| formula | symmetry | case | method | remark | average volume per atom [Å^3/atom] | expt. |
|---|---|---|---|---|---|---|
| intermetallic Hf3Fe2CoPt6 | C2/m, no. 12 | - | r2SCAN | - | 15.3 | - |
| ordered Cs0.25Rb0.25Li0.5I | Imm2, no. 44 | (100) biaxial strain, ε = -2% | rSCAN | - | 40.8 | - |
| intermetallic MgPtPdSn | F-43m, no. 216 | - | SevenNet-l3i5 (machine-learned potential) | - | 17.2 | - |
| ordered Si0.5Ge2.5Sb4 | Cc, no. 9 | - | PET-MAD-S 1.6 (machine-learned potential) | - | 31.2 | - |
| intermetallic LaPdCuGa | R3m, no. 160 | - | HSE06 | - | 20.5 | - |
| intermetallic V2Pt3Zn | P4/mmm, no. 123 | - | r²SCAN+SOC | - | 14.0 | - |
| intermetallic ZnPt2Ga | I4/mmm, no. 139 | - | PBEsol | - | 14.2 | - |
| intermetallic NbIrAgAl | F-43m, no. 216 | - | PBEsol | - | 15.7 | - |
| P | P2/m, no. 10 | - | HSE06+D3(BJ) | - | 18.1 | P (Cmce): volume 19.03 Å³/atom (293 K, diffraction) |
| intermetallic Fe3RuPt8 | C2/m, no. 12 | - | SevenNet-l3i5 (machine-learned potential) | not the ground state; doubtful: it relaxed to a cell whose proportions differ from the given one's by over 8% | 14.5 | - |
| lutetium zinc titanium oxide Lu2ZnTiO6 | R-3, no. 148 | - | r²SCAN+D3(BJ)-ATM | - | 11.5 | - |
| calcium molybdenum oxide CaMo2O4 | I4_1/amd, no. 141 | +2.4% strain applied along the [100] axis | HSE06 | - | 12.3 | - |
| intermetallic Hf2Ni | I4/mcm, no. 140 | - | PBEsol | - | 17.3 | volume 17.95 Å³/atom (diffraction) |
| intermetallic BaRh2Cd | R-3m, no. 166 | - | rMS-RPBEl | - | 25.9 | - |
| intermetallic RuAl5 | Pmmm, no. 47 | - | r2SCAN | - | 14.9 | - |
| gallium arsenide GaAs | P4_2/mnm, no. 136 | (001) biaxial strain, ε = +1.2% | HSE06 | - | 24.7 | unstrained GaAs (F-43m): volume 22.59 Å³/atom (diffraction) |
| In2Au3Sb5 | R3m | - | r2SCAN | - | 31.3 | - |
| Sc3IrGaAl2Ge2 | Amm2 | - | PBEsol | - | 17.1 | - |
| tantalum gallium silicide Ta6GaSi | Pm-3, no. 200 | - | r2SCAN | - | 16.9 | - |
| Mg3Al3Sb3SO2 | Cm, no. 8 | - | HSEsol | - | 21.8 | - |
| hafnium titanium sulfide Hf2TiS6 | P-3m1, no. 164 | (0001) biaxial strain, ε = -1% | rVV10 | - | 21.4 | - |
| titanium gallium carbide Ti6Ga2C | P4/mmm, no. 123 | - | HSE06 | - | 15.0 | - |
| Y2AgC | R-3m | - | MACE-MPA-0 (machine-learned potential) | - | 21.5 | - |
| intermetallic Ti2Pt3Ga | P4/mmm, no. 123 | - | PBEsol | - | 15.2 | - |
| Sc2O2S | P-3m1, no. 164 | - | PBEsol0 | - | 13.2 | Sc2O2S (P63/mmc): volume 13.43 Å³/atom (diffraction) |
| GaAl2P2As | I-4m2, no. 119 | (001) biaxial strain, ε = +1.5% | PBEsol | - | 21.4 | - |
| intermetallic AgLaY | Cmcm, no. 63 | - | PBEsol | - | 26.9 | - |
| Mg3Hf2 | R-3m | - | LDA | - | 21.4 | - |
| SbTe5 | P2/m, no. 10 | (001) biaxial strain, ε = +3% | HSEsol | - | 31.8 | - |
| intermetallic LaYBi2 | R-3m, no. 166 | (10-10) biaxial strain, ε = +0.5% | r²SCAN+SOC | - | 34.2 | - |
| intermetallic Cd4Al | Immm, no. 71 | - | r2SCAN | - | 20.9 | - |
| intermetallic RuIr2Cu | P4/mmm, no. 123 | - | LDA | - | 13.0 | - |